Calculated properties

wurtzite indium(III) antimonide, [11-20]–[0001] shear strain: +2.25%; GGA-PBEsol; energy relative to the unstrained structure 0.863 meV atom⁻¹; shear component of the stress tensor 0.358 GPa
Sn3GeO8 (Immm); B3PW91; photon energy at which the absorption coefficient reaches 10 μm⁻¹ 5.186 eV; reflectance R at λ = 589 nm 9.775 %; real refractive index (589 nm) 1.910; optical extinction coefficient at a wavelength of 589 nm 0.000; real refractive index (193 nm) 2.102; optical extinction coefficient at a wavelength of 193 nm 0.291
Ga2SbBi (P-4m2); PET-OMAD-S (machine-learned potential); Hill shear modulus 20.76 GPa; polycrystalline Young's modulus (Hill) 53.65 GPa; elastic modulus C11 74.79 GPa; elastic modulus C12 19.47 GPa; elastic modulus C13 34.21 GPa; elastic modulus C33 61.42 GPa
PbCd4S5 (I4/mmm); PET-MAD-S 1.6 (machine-learned potential) (remark: without LO-TO splitting); maximum zone-center phonon frequency (no LO-TO splitting) 286 cm-1
Fe3CoPt4Ni4 (Pmm2), [001]–[100] shear strain: +1.8%; EAM (force field); energy relative to the unstrained structure 1.128 meV atom⁻¹; shear component of the stress tensor 1.673 GPa
AuBiO2 (P21/m); PBEsol+U+D3; hole eff. mass (directional harmonic avg.) 0.840 mₑ
TaWIrCo5 (Amm2); GGA-PBEsol; D(E) averaged from about 0.2 eV below to about 0.2 eV above EF 0.869 states/eV per atom; Hill shear modulus 152.7 GPa; polycrystalline Young's modulus (Hill) 392.6 GPa; polycrystalline Poisson's ratio ν (Hill average) 0.286; aggregate compressional wave velocity VP 5.865 km s⁻¹; polycrystalline transverse sound velocity 3.212 km s⁻¹
xenon (P63/mmc), at 1.5 GPa; PBE0; calculated energy band gap 8.14 eV [measured: Xe (solid) at ambient pressure: band gap = 9.3 eV (at normal density)]
CuBiTe (C2/c); GGA-PBEsol; elastic Debye temperature θD 169.7 K
C6H10F6N2Si (P2/c), at 2 GPa; r2SCAN+D3(BJ); volume per atom 8.4 A^3/atom [measured: C6H10F6N2Si (P2/c) at ambient pressure: volume = 9.40 Å³/atom (100 K, diffraction)]
WNi7 (Fm-3m); HSE (remark: doubtful); net magnetization 0.27 μB/atom
ScFeAl2 (Cmcm), spin-restricted; GGA-PBEsol; cell length a 3.810 Å; b 9.355 Å; unit-cell parameter c 7.022 Å; calculated density 4.107 g/cm³; mean nearest-neighbor separation 2.500 Å